crystal	symmetry	system	theory	remark	result	measured
TaCo2Cu	P4/mmm	zirconium-on-tantalum substitution (Zr_Ta), 1 in 8	DFT-r2SCAN	-	lattice constant a 3.804 Å; lattice constant c 3.356 Å; mean distance from the doped site to its 12 nearest neighbours 2.624 Å; change in volume per atom 0.772 %	-
CsHSe	P-1	-	DFT-PBEsol	-	lattice constant a 4.884 Å; lattice constant b 5.533 Å; lattice constant c 7.386 Å	-
LiCu3TiTe4	P-43m	manganese-on-lithium substitution (Mn_Li), 1 in 4	DFT-r2SCAN	doubtful: the run may have ended in a false, metastable or unconverged electronic or spin state	lattice constant a 6.086 Å; mean distance from the doped site to its 4 nearest neighbours 2.656 Å; change in volume per atom -0.015 %	-
LaCo4B	P6/mmm	Ca substituting for La (20-fold site), 1 in 6	DFT-r2SCAN	-	lattice constant a 5.148 Å; lattice constant c 6.727 Å; mean distance from the doped site to its 20 nearest neighbours 3.138 Å; change in volume per atom -0.206 %	-
PaP2	P4/nmm	strontium-on-protactinium substitution (Sr_Pa), 1 in 8	DFT-r2SCAN	-	lattice constant a 3.890 Å; lattice constant c 8.035 Å; mean distance from the doped site to its 9 nearest neighbours 3.068 Å; change in volume per atom 3.569 %	-
Sr2Pd2Zn3	C2/m	-	DFT-r2SCAN	-	lattice constant a 10.99 Å; lattice constant b 4.120 Å; lattice constant c 7.553 Å; density 6.358 g/cm³; mean distance to the nearest neighbour 2.723 Å; β of the conventional cell 116.9 °	-
BaRh6Si4	P-6m2	germanium-on-silicon substitution (Ge_Si) (9-fold site), 1 in 12	DFT-r2SCAN	-	lattice constant a 7.109 Å; lattice constant c 3.819 Å; mean distance from the doped site to its 9 nearest neighbours 2.520 Å; change in volume per atom 0.641 %	-
chalcopyrite CuBSe2	I-42d	-	DFT-r2SCAN	-	lattice constant a 5.290 Å; lattice constant c 9.663 Å	-
ilmenite-type ZnSiO3	R-3	Te substituting for Si, 1 in 8	DFT-r2SCAN	-	lattice constant a 4.860 Å; lattice constant c 13.78 Å; mean distance from the doped site to its 6 nearest neighbours 2.115 Å; change in volume per atom 4.849 %	-
α-TeO2	P4_12_12	iridium-on-tellurium substitution (Ir_Te), 6.25% Ir	DFT-r2SCAN	-	lattice constant a 4.841 Å; lattice constant c 7.464 Å; mean distance from the doped site to its 4 nearest neighbours 1.958 Å; change in volume per atom -3.260 %	-
scheelite-type CaMoO4	-	nickel-on-molybdenum substitution (Ni_Mo), 1 in 4	DFT-r2SCAN	-	lattice constant a 5.220 Å; lattice constant c 11.47 Å; mean distance from the doped site to its 4 nearest neighbours 1.736 Å; change in volume per atom 0.067 %	-
MgZn6O7	Imm2	-	DFT-r2SCAN	-	lattice constant a 3.224 Å; lattice constant b 22.54 Å; lattice constant c 4.545 Å	-
SrLaAuGe	F-43m	-	DFT-r2SCAN	-	lattice constant a 7.583 Å	-
spinel CdIn2O4	Fd-3m	Mo substituting for In, 1 in 8	DFT-r2SCAN	-	lattice constant a 9.190 Å; mean distance from the doped site to its 6 nearest neighbours 2.122 Å; change in volume per atom -0.358 %	-
ZrCu6Ga6	Immm	manganese-on-copper substitution (Mn_Cu) (site 1 of 2), 16.7% Mn	DFT-r2SCAN	-	lattice constant a 5.134 Å; lattice constant b 8.351 Å; lattice constant c 8.600 Å; mean distance from the doped site to its 10 nearest neighbours 2.571 Å; change in volume per atom 2.037 %	-
RuNi8	I4/mmm	-	DFT-r2SCAN	-	lattice constant a 7.475 Å; lattice constant c 3.540 Å; density 9.581 g/cm³; mean distance to the nearest neighbour 2.471 Å; mean distance from Ni to its 12 nearest neighbours 2.494 Å	-
MoPtNi4	F-43m	zinc-on-nickel substitution (Zn_Ni), 1 in 16	DFT-r2SCAN	-	lattice constant a 6.593 Å; mean distance from the doped site to its 6 nearest neighbours 2.332 Å; change in volume per atom 0.951 %	-
HfZrS2Se2	P2_1/m	-	HSE06+D3	-	lattice constant a 6.399 Å; lattice constant b 3.697 Å; lattice constant c 12.46 Å	-
Ga4AlBN4Sb2	Cm	-	DFT-r2SCAN	-	lattice constant a 6.120 Å; lattice constant b 10.07 Å; lattice constant c 6.095 Å; density 5.836 g/cm³; mean distance to the nearest neighbour 1.929 Å; β of the conventional cell 111.0 °	-
CdCN2	R-3m	-	DFT-HSE06	-	lattice constant a 3.570 Å; lattice constant c 14.49 Å; density 4.748 g/cm³; mean distance to the nearest neighbour 1.513 Å; shortest distance between two atoms 1.223 Å	a = 3.532, c = 14.555 Å (diffraction)
α-Ti	P6_3/mmc	magnesium on a lattice site (Mg_Ti), 1 in 36	DFT-r2SCAN	-	lattice constant a 2.939 Å; lattice constant c 4.647 Å; mean distance from the doped site to its 12 nearest neighbours 2.928 Å; change in volume per atom 0.412 %	-
Sc2HfIr9	P4/mmm	-	DFT-r2SCAN	-	lattice constant a 3.928 Å; lattice constant c 11.77 Å	-
Nb12Pd3In	Pmmm	-	DFT-r2SCAN	-	lattice constant a 5.192 Å; lattice constant b 5.195 Å; lattice constant c 10.46 Å	-
Nb2CoPt	P4/mmm	-	DFT-PBEsol	-	lattice constant a 3.886 Å; lattice constant c 3.908 Å	-